Simulation summary

Compound	Space group	Case	experimental value	Functional	Remark	Result
silver zinc tin sulfide Ag2ZnSnS4	Pc	(001) in-plane biaxial strain of +0.75%	-	hybrid DFT (HSE06)	-	lowest zone-center optical phonon frequency (negative if imaginary) 37.88 1/cm
CaMgCu intermetallic	I4mm	-	-	hybrid DFT (HSE06)	-	⟨vF⟩ 5.814 10⁵ m/s; Voigt–Reuss–Hill shear modulus 22.83 GPa; modulus of elasticity (Hill average) 56.70 GPa; C11 66.05 GPa; C12 22.36 GPa; C13 24.74 GPa
yttrium indium nitride Y5InN6	P2/m	-	-	DFT-PBEsol	doubtful	static k value 61.2
ordered Ti2Se0.5S0.5	P-6m2	-	-	PBEsol+SOC	doubtful: the average over energy may be far from the value at the Fermi level itself, and can even change the other way	electronic density of states near the Fermi level (within about 0.2 eV) 0.664 states/eV per atom
PdNiSn4 intermetallic	P4/mmm	-	-	HISS+SOC	-	electronic density of states near the Fermi level (within about 0.2 eV) 0.242 states/eV per atom
Mg2CdSe2Te	Cmc2_1	-	-	DFT (r2SCAN)	-	a-axis length 13.13 angstrom; length of lattice vector b 7.532 angstrom; c-axis lattice parameter 7.092 angstrom; density 4.228 g cm⁻³; mean NN distance 2.629 angstrom; min. Mg–1NN distance 2.577 angstrom
RhIn2 intermetallic	P4/mmm	at the lattice parameters of CoIn2	-	DFT (r2SCAN)	-	mean NN distance 2.659 angstrom; avg. NN distance at the Rh site (10 neighbors) 2.709 angstrom
potassium lead tin phosphide K2PbSnP2	P3m1	-	-	DFT-PBEsol	-	effective mass of electrons 0.12 mₑ
Hf3TaNi2	Fmm2	-	-	mBEEF	-	electronic density of states near the Fermi level (within about 0.2 eV) 0.853 states/eV per atom
ScSeCl	Pmmn	-	-	MS2	doubtful	direction-averaged hole mass mh (harmonic mean) 0.578 mₑ
calcium yttrium oxide CaY2O4	Cmcm	-	-	r2SCANh+SOC	-	calculated VBM–CBM gap 4.54 eV
Zr2SSeTe2	P3m1	(0001) biaxial strain, ε∥ = -3%, ε⊥ = 0	-	hybrid DFT (HSE06)	-	electronic density of states near the Fermi level (within about 0.2 eV) 0.159 states/eV per atom
Y2Zn2NiPtGe4	C222	-	-	r2SCAN+rVV10	-	volume 17.2 Å^3/atom
Ca10CuAg intermetallic	I4/mmm	(110) in-plane biaxial strain of +1.2%	-	r2SCAN+rVV10	-	electronic density of states near the Fermi level (within about 0.4 eV) 0.975 states/eV per atom; strain energy per atom 1.623 meV/atom; avg. in-plane stress (+ = tension) 0.571 GPa
gallium sulfide GaS	R-3m	uniaxial strain ε = -3% along [11-20]	unstrained GaS (P63/mmc): volume 21.57 Å³/atom (diffraction)	rev-vdW-DF2	-	volume 21.5 Å^3/atom
Mo3Pb intermetallic	Pm-3n	at the lattice parameters of Mo3Sn	-	r2SCAN+SOC	-	electronic density of states near the Fermi level (within about 0.2 eV) 0.587 states/eV per atom
ceria (CeO2)	Fm-3m	-1.5% uniaxial strain along [001]	unstrained CeO2 (cubic fluorite, Fm-3m): smallest direct gap 3.27 eV (powder, UV-vis absorption)	M05	-	calculated lowest direct band-gap energy E_dir 4.557 eV
ordered HfTe0.25Se0.75	I4mm	-	-	rVV10	-	volume 22.5 Å^3/atom
Sr5CaAg4Hg2 intermetallic	C2/m	-	-	DFT-PBEsol	-	Debye temperature ΘD from the average sound velocity 170.2 K
scandium indium yttrium nitride ScInY2N4	Cm	-	-	DFT-PBEsol	doubtful	static k value 57.1
lutetium scandium tantalum oxide LuScTa2O8	I-4m2	-	-	HSE06+BSE	doubtful	binding energy Eb of the lowest-energy direct exciton 0.536 eV; optical gap (lowest bright exciton) 5.213 eV; refractive index n at 589 nm with electron-hole interaction 2.096
Cs2MgSiS4	I-42m	-	-	DFT (r2SCAN)	-	calculated VBM–CBM gap 3.99 eV
tantalum tungsten molybdenum silicide TaWMoSi6	Fmm2	-	-	PET-MAD-S 1.6 (machine-learned potential)	without LO-TO splitting	highest phonon wavenumber at q = 0 (without LO–TO splitting) 412 1/cm
HgBeZn2S2Se2	P2	+4.5% shear, axes [001] and [010]	-	hybrid DFT (HSE06)	without LO-TO splitting	highest phonon wavenumber at q = 0 (without LO–TO splitting) 481 1/cm
ordered Ta1.5Nb0.5N	P3m1	-	-	DFT (r2SCAN)	-	c-axis resistivity–mean free path product 8.032 10⁻¹⁶ Ω m²
L12 Al3Y	Pm-3m	-	-	rev-vdW-DF2	-	lowest zone-center optical phonon frequency (negative if imaginary) 170.9 1/cm
yttrium aluminum hafnium nitride Y3AlHf2N4	Cm	-	-	r2SCAN+D3(BJ)	-	density 7.655 g cm⁻³; mean NN distance 2.239 angstrom; a-axis length 16.86 angstrom; length of lattice vector b 3.240 angstrom; c-axis lattice parameter 5.701 angstrom; β angle of the conventional unit cell 100.2 °
Lu3GaSiGe3O14	C2/m	-	-	SevenNet-0 (machine-learned potential)	-	heat of formation -2.55 eV/atom
PdP2O6	Pmna	+3% strain along [100], no Poisson relaxation	-	MACE-MPA-0 (machine-learned potential)	without LO-TO splitting	highest phonon wavenumber at q = 0 (without LO–TO splitting) 1094 1/cm
vanadium cobalt arsenide VCoAs	P4/nmm	-	-	hybrid DFT (HSE06)	-	volume 12.7 Å^3/atom
Sr2NiAl2Ga intermetallic	P-6m2	-	-	DFT (r2SCAN)	-	calculated VBM–CBM gap 0.00 eV
Ge3Si2C	I-4m2	-	-	DFT (r2SCAN)	-	a-axis length 3.697 angstrom; c-axis lattice parameter 15.81 angstrom; density 4.395 g cm⁻³; mean NN distance 2.239 angstrom; min. Si–1NN distance 2.340 angstrom; longest Si bond length in the first coordination shell 2.347 angstrom